r2SCAN run on Na2MoO4 (sodium molybdate) in No. 227, at the r2SCAN+D4 geometry (remark: of the electrons alone, at long wavelengths) finished: refractive index = 1.68, Δn = 0.000; vs experiment: refractive index = 1.714
r2SCAN run on Cs2Hg3I8 in No. 8 finished: volume per atom = 48.4 Å³ per atom; vs experiment: volume = 45.23 Å³/atom (294 K, diffraction)
PBEsol run on α-germanium finished: calculated band gap = 0.00 eV
B3LYP run on calcite-type gallium borate in No. 167 finished: calculated band gap = 6.19 eV
vdW-DF-cx run on ThCr2Si2-type LaPd2As2 finished: volume per atom = 19.1 Å³ per atom
vdW-DF-cx run on calcite calcium carbonate finished: isotropic modulus of rigidity = 32.5 GPa, E (polycrystalline average) = 85.7 GPa, effective isotropic Poisson ratio = 0.319, elastic tensor component C11 = 154 GPa, elastic tensor component C12 = 62.3 GPa, elastic tensor component C13 = 57.2 GPa; vs experiment: shear modulus = 31.8 GPa, Young's modulus = 88.3 GPa (polycrystal, 298 K, pressed powder compact, extrapolated to zero porosity, four-point beam flexure), Poisson's ratio = 0.316 (calcite), C11 = 148.06 GPa (calcite, single crystal, 300 K), C12 = 53.9 GPa (calcite), C13 = 51.1 GPa (calcite)
GLLB-SC run on CaV2O6 (calcium metavanadate) in No. 12, r²SCAN-relaxed geometry finished: calculated minimum direct band gap = 4.68 eV
r2SCAN run on BaCoF4 in Cmc21 finished: formation energy = -3.23 eV atom⁻¹